Computed values

CsNaSeF6 [P312, No. 149] (-2% biaxial strain parallel to (0001)) was studied in r²SCAN, where its mean atomic volume equals 19.8 A^3/atom.
SrMgZnGa2 [I-4m2, No. 119] (-0.75% biaxial strain parallel to (110)) was studied in PET-MAD-S 1.6 (machine-learned potential), where its mean atomic volume equals 21.7 A^3/atom.
Nb4MoC2N3 [P-6m2, No. 187] was studied in GGA-PBEsol, where its electron-phonon resistivity at 300 K equals 25.2 uOhm cm.
Within r²SCAN, ScSnO2 [R-3m, No. 166] is found to have a DOS within ~0.2 eV of EF of 0.098 states/eV per atom, an unscreened plasma energy averaged over polarisation directions of 6.041 eV, an in-plane Drude plasma frequency of 7.359 eV, an ωp ∥ c of 1.076 eV, a (ρλ)_avg over directions of 18.80 10⁻¹⁶ Ω m² and a resistivity–mean free path product in the basal plane of 12.67 10⁻¹⁶ Ω m².
CuPSe [Pnma, No. 62] was studied in GGA-PBEsol, where its DOS within ~0.4 eV of EF equals 0.219 states/eV per atom.
Cd2Zn3S4Se [I-4m2, No. 119] was studied in r²SCAN+D4, where its mean atomic volume equals 22.1 A^3/atom.
Within AK13, BaInBi [P3m1, No. 156] (remark: doubtful) is found to have an average ε∞ of 19.40 and a mean long-wavelength refractive index of 4.405.
Within WC, CdInPSe [R3m, No. 160] is found to have a mean atomic volume of 27.0 A^3/atom.
AlGa3P2Sb2 [C2] (-3% biaxial strain in the (100) plane, other dimensions held) was studied in PET-OMAD-S (machine-learned potential), where its E_strained − E_unstrained equals 20.49 meV/atom and its mean biaxial stress (tension positive) equals -4.878 GPa.
SiGe3O8 [P1] was studied in HSE, where its mean atomic volume equals 17.2 A^3/atom.
3R-tungsten disulphide [R3m, No. 160] (-1.2% biaxial strain parallel to (0001)) was studied in rev-vdW-DF2, where its mean atomic volume equals 17.7 A^3/atom. Experimentally, unstrained WS2 (R3m) has a volume of 17.74 Å³/atom (diffraction).
Within r²SCAN, PdTe2 [P-3m1] (-1% uniaxial strain along [11-20]) is found to have a mean atomic volume of 25.1 A^3/atom. When unstrained PdTe2 (P-3m1) is measured, the volume is 23.90 Å³/atom (113 K, diffraction).